DFT (PBE) gives CuAu-ordered GaP0.5As0.5 [P-4m2] (remark: without LO-TO splitting) a highest zone-center phonon frequency of 331 cm⁻¹.
DFT (PBEsol) gives ErNbO4 [I-4m2] (biaxially strained by +1.5% in the (001) plane) a net magnetic moment of 0.50 μB per atom.
LDA (VWN) predicts that CoAg2Al [P3m1] (under 5 GPa pressure) has a density of states within about 0.2 eV of the Fermi level of 0.644 states/eV per atom and a mean Fermi velocity of 4.004 10⁵ m/s.
PBE+D3(BJ) predicts that GaAlO3 [Cm] (biaxially strained by +1% in the (001) plane) (remark: doubtful) has a hole mass (harmonic mean over directions) of 4.180 m_e.
PET-OMAD-S (machine-learned potential) gives LaHfPt2 [Amm2] a formation energy of -0.97 eV per atom.
HSE06@PBE predicts that CsTlAs2F12 [P-1] has a calculated smallest direct gap of 6.526 eV.
DFT (PBEsol) gives FePdAgIn [F-43m] (under 4 GPa pressure) a net magnetic moment of 0.78 μB per atom.
PET-OMat-S (machine-learned potential) predicts that TlAlPAs [P3m1] (remark: without LO-TO splitting) has a highest zone-center phonon frequency of 356 cm⁻¹.
EAM (force field) predicts that Ti2Co3Ag [R-3m] has a lowest optical phonon at the zone centre (negative if imaginary) of -32.44 cm⁻¹.
GW (G0W0@PBE) predicts that AlTaO4 [P-4m2] has a calculated band gap of 4.59 eV.
DFT (PBE) gives Ga2AlN3 [P63mc] a volume of 11.4 Å³ per atom.
DFT (PBEsol) predicts that V2O3 [R-3m] (biaxially strained by -1.6% in the (0001) plane) has a strain normal to the (0001) plane of 4.399 %.
vdW-DF gives BaPbZr2O6 [Pmm2] (remark: doubtful) a mean electron effective mass of 0.68 electron masses.
DFT (PBE) gives TaSbO5 [I4mm] (at 5 GPa) (remark: doubtful) a hole mass (harmonic mean over directions) of 1.530 m_e.
PBE+U predicts that CaFe2O4 [Pnma] has a volume of 10.9 Å³ per atom.
DFT (PBEsol) predicts that HfNbNO3 [P21] (remark: doubtful) has a mean distance from the Hf site to its 7 nearest neighbours of 2.142 Å.
PET-OMAD-S (machine-learned potential) gives PbCdS2 [P4/mmm] a volume of 22.8 Å³ per atom.
Experiment gives HfSiO4 (I41/amd) a volume of 10.73 Å³/atom (diffraction). DFT (PBEsol) predicts that HfSiO4 [P21/c] has a volume of 9.9 Å³ per atom.
DFT (PBEsol) predicts that RbFe2Bi2 [I4/mmm] (ferromagnetic (100) planes stacked antiferromagnetically) has a volume of 25.9 Å³ per atom.
DFT (PBE) gives Hf4Ni3As8 [P-4m2] a largest spin moment on one atom of 0.000 μB.
r2SCAN+D3(BJ) predicts that Cs2S [P42/mnm] has a mean electron effective mass of 0.44 electron masses.
Experiment gives ZrPtSi (Pnma) a volume of 16.17 Å³/atom (295 K, diffraction). PET-OMat-S (machine-learned potential) gives ZrPtSi [Pnma] a volume of 16.5 Å³ per atom.
DFT (PBE) predicts that CrMoO6 [P4mm] (in the unit cell of WMoO6) (remark: doubtful: the gap is so narrow that the bands may be crossed or inverted) has a calculated band gap of 0.02 eV.
MACE-MPA-0+D3(BJ) (machine-learned potential) gives W2Mo2S7Se [P3m1] (biaxially strained by -1% in the (0001) plane) an energy relative to the unstrained cell of 3.708 meV/atom and a mean in-plane stress, positive in tension of -3.360 GPa.